First-principles data

We ran LDA on Ca2HgF6 [Immm] (+2.4% biaxial strain in the (001) plane) and found that its E_strain is 6.712 meV/atom and its mean in-plane stress (negative in compression) is 3.346 GPa.
When ordered Sc0.5Al0.5N [P-4m2] (at 6 GPa) is calculated with vdW-DF2, the mean atomic volume is 13 Å^3/atom.
We ran PBEsol on K2PbF2Cl2 [I4/mmm] and found that its E_f is -2.1 eV per atom.
We ran SevenNet-l3i5 (machine-learned potential) on CrCo2 [P63/mmc] (remark: without LO-TO splitting) and found that its highest phonon wavenumber at q = 0 (without LO–TO splitting) is 264 cm^-1.
When SrTi2C2 [I4/mmm] (on the lattice of SrMn2C2) is calculated with r²SCAN, the lowest optical phonon frequency at Γ (imaginary shown as negative) is 108.6 cm^-1.
When NaScRuH6 [F-43m] is calculated with r2SCAN+SOC, the hole effective mass (harmonic mean over directions) is 4.995 m_0.
When HfZr4TaN6 [P3m1] is calculated with PBEsol (remark: without LO-TO splitting), the highest phonon wavenumber at q = 0 (without LO–TO splitting) is 662 cm^-1.
When ordered Ta1.5Nb0.5Au3 [Amm2] is calculated with HSE06, the density of states within about 0.4 eV of the Fermi energy is 0.519 states/eV per atom and the enthalpy of mixing ΔH_mix from the I4/mmm end members Nb2Au3 and Ta2Au3 is -2.840 meV/atom.
We ran HISS on Al3BN2Sb2 [P3m1] (remark: without LO-TO splitting) and found that its highest phonon wavenumber at q = 0 (without LO–TO splitting) is 1029 cm^-1.
We ran PBEsol on YTeH [P-6m2] and found that its computed band gap is 1.4 eV.
We ran vdW-DF on Hf2ZrSnSe4S4 [C2/m] and found that its density of states within about 0.4 eV of the Fermi energy is 0.190 states/eV per atom.
We ran PBEsol on vanadium diantimonide (VSb2) [I4/mcm] (-3% biaxial strain in the (110) plane, other dimensions held) and found that its lowest optical phonon frequency at Γ (imaginary shown as negative) is 116.8 cm^-1.
We ran r²SCAN on ZrNiCuAl [F-43m] and found that its mean atomic volume is 14 Å^3/atom.
We ran r²SCAN on MgHg2ZnTe4 [Pmm2] (remark: without LO-TO splitting) and found that its highest phonon wavenumber at q = 0 (without LO–TO splitting) is 250 cm^-1.
We ran N12-SX on ordered Mg0.25Zn0.75O [P-4m2] and found that its computed E_g^dir is 3.079 eV. Measurements on Mg0.25Zn0.75O (alloy, P63mc) find a band gap of 3.83 eV (film, optical absorption).
When MgIr2Al3 [P4/mmm] is calculated with r²SCAN, the density of states within about 0.2 eV of the Fermi energy is 0.273 states/eV per atom, the free-carrier plasma energy averaged over all directions is 5.432 eV, the bare in-plane plasma frequency ω_p,ab is 4.987 eV, the bare c-axis plasma frequency ω_p,c is 6.228 eV, the ρ_0λ averaged over transport directions is 13.95 10⁻¹⁶ Ω m² and the bulk resistivity × MFP, basal plane is 15.82 10⁻¹⁶ Ω m².
When CsLi2ScBr6 [R-3] is calculated with r2SCAN+D3(BJ) (remark: without LO-TO splitting), the highest phonon wavenumber at q = 0 (without LO–TO splitting) is 318 cm^-1.
We ran r²SCAN on Li5AgCu4 [Cmmm] (-2.25% uniaxial strain along [100], other dimensions held) and found that its lowest optical phonon frequency at Γ (imaginary shown as negative) is 56.56 cm^-1.
When manganese diantimonide (MnSb2) [I4/mcm] is calculated with PBEsol (remark: without LO-TO splitting), the highest phonon wavenumber at q = 0 (without LO–TO splitting) is 199 cm^-1.
When MoRh5 [P-62m] is calculated with r2SCAN+SOC, the E_f is -0.2 eV per atom.
We ran r²SCAN on CsClF2 [Pnnm] and found that its mean clamped-ion dielectric constant is 2.177 and its long-wavelength refractive index n_∞ averaged over polarisation directions is 1.476.
We ran PBEsol on PdPt2Bi2 [R-3m] (+2% biaxial strain in the (0001) plane) and found that its lowest optical phonon frequency at Γ (imaginary shown as negative) is 74.09 cm^-1.
When AgPN2 [I-42d] is calculated with PBEsol, the computed E_g^dir is 2.663 eV.
When SeO2 [P212121] is calculated with DD-PBE0, the computed E_g^dir is 5.657 eV.
We ran r²SCAN on K2Li2ZrTe4 [C222] and found that its mean atomic volume is 35 Å^3/atom.
When Hg3MgZn3Se7 [P1] is calculated with HSE06, the highest Γ-point phonon frequency of the simulation cell is 283.9 cm^-1 and the enthalpy of mixing ΔH_mix from the R3 end members Hg3Zn4Se7 and Hg3Mg4Se7 is 1.682 meV/atom.
When PdAuIn4 [P4/mmm] is calculated with WC, the mean atomic volume is 23 Å^3/atom.
When InAu2Sb [Pm] (+0.75% uniaxial strain along [010]) is calculated with MACE-MPA-0 (machine-learned potential) (remark: without LO-TO splitting), the highest phonon wavenumber at q = 0 (without LO–TO splitting) is 125 cm^-1.
We ran r²SCAN on Lu2N [P-3m1] (on the lattice of Y2N) and found that its bulk resistivity at room temperature is 61 μΩ·cm.
When Sr2CoZnO2Se2 [P3m1] is calculated with CHGNet 0.3.0+D3(BJ) (machine-learned potential) (remark: not the ground state), the lowest optical phonon frequency at Γ (imaginary shown as negative) is 52.09 cm^-1.
When Ca2AgSn [Fm-3m] is calculated with TPSS, the E_f is -0.5 eV per atom.
We ran PBEsol on Al2B3N5 [R3m] (-0.75% biaxial strain in the (0001) plane) and found that its lowest optical phonon frequency at Γ (imaginary shown as negative) is 132.8 cm^-1, its average κ_L at 300 K is 98.78 W/(m K), its κ_L (⊥ c, 300 K) is 125.6 W/(m K) and its κ_l,avg (300 K, no isotope scattering) is 103.7 W/(m K).